First-principles data

[GGA-PBEsol] ordered Mg₀.₅Zn₀.₅O (space group P3m1, No. 156): calculated electronic band gap = 1.6 eV; vs expt.: Mg0.5Zn0.5O (alloy): band gap = 4.5 eV (film, metastable solid solution)
[GGA-PBEsol] ordered InP₀.₅As₀.₅ (space group P-4m2, No. 115), biaxial ε_∥ = +0.5%, (001) plane (remark: doubtful: the gap is so narrow that the bands may be crossed or inverted): calculated electronic band gap = 0.1 eV
[r2SCAN meta-GGA] δ-Ga₃Ni₅, +2% strain along [001], no Poisson relaxation: calculated electronic band gap = 0.0 eV
[HSE06@PBE] AlGa3O6 (space group Cm), -0.75% biaxial strain in the (001) plane: calculated electronic band gap = 4.6 eV; vs expt.: Al0.5Ga1.5O3 (alloy, monoclinic beta, C2/m): band gap = 5.15 eV (film, XPS energy loss onset)
[HSE06 hybrid DFT] Al2NP (space group P-6m2): calculated electronic band gap = 1.2 eV
[GGA-PBEsol] AgNaIBr (space group R3m, No. 160): calculated electronic band gap = 1.8 eV
[PBE+D3(BJ)] CdSrAsBr (space group Pmm2, No. 25), in the unit cell of SrCdAsI: calculated electronic band gap = 0.9 eV
[HSE06 hybrid DFT] CoSO4 (space group Cmcm), spins ferromagnetic: calculated electronic band gap = 4.7 eV
[GGA-PBEsol] Y₃LaO₆ (space group R3, No. 146), +2.4% biaxial strain in (0001), no Poisson relaxation: calculated electronic band gap = 4.0 eV
[DFT-LDA] In5P2Sb3 (space group Imm2), +2% uniaxial strain along [010]: calculated electronic band gap = 0.0 eV
[GW (G₀W₀@PBE)] AlGa₅N₆ (space group Cm, No. 8): calculated electronic band gap = 3.5 eV
[AM05] NbMo3 (space group R-3m): calculated electronic band gap = 0.0 eV
[r2SCAN meta-GGA] MnSO₄ (space group Cmcm, No. 63), spin-polarized, FM: calculated electronic band gap = 2.7 eV
[r2SCANh] VLi₂O₃ (space group Cc, No. 9), spin-polarized, FM: calculated electronic band gap = 1.2 eV
[DFT-LDA] ordered Ga₀.₅Al₀.₅As (space group Cm, No. 8), +1.6% [100] uniaxial strain: calculated electronic band gap = 0.8 eV
[HSE06@PBE] ZnSiN2 (space group R3m), +0.8% biaxial strain in the (0001) plane: calculated electronic band gap = 2.1 eV
[HSE06@PBE] cubic YOF (space group F-43m): calculated electronic band gap = 7.7 eV; vs expt.: YOF (R-3m): band gap = 7.2 eV (powder)
[DFT-LDA] Al₂GaMn₂Ge (space group P4mm, No. 99), biaxial ε_∥ = +1.6%, (001) plane: calculated electronic band gap = 0.0 eV
[GLLB-SC] Ge3Si3N8 (space group Pm), +2.25% biaxial strain in the (001) plane: calculated electronic band gap = 4.7 eV
[PBEsol+D3(BJ)] ordered InGa₀.₅Al₀.₅O₃ (space group P-6m2, No. 187): calculated electronic band gap = 1.7 eV
[GGA-PBE] Sn₃CGe₂ (space group I-4m2, No. 119), +2.25% biaxial strain in (001), no Poisson relaxation: calculated electronic band gap = 0.0 eV
[PW91] GaAs (space group F-43m), on the lattice of GaP: calculated electronic band gap = 1.2 eV; vs expt.: unstrained GaAs (zincblende, F-43m): band gap = 1.5 eV
[HSE06 hybrid DFT] InAl2F9 (space group P4/mmm), at 1.5 GPa: calculated electronic band gap = 7.1 eV
[LDA (VWN)] PtSeTe (space group P3m1), at 2 GPa: calculated electronic band gap = 0.0 eV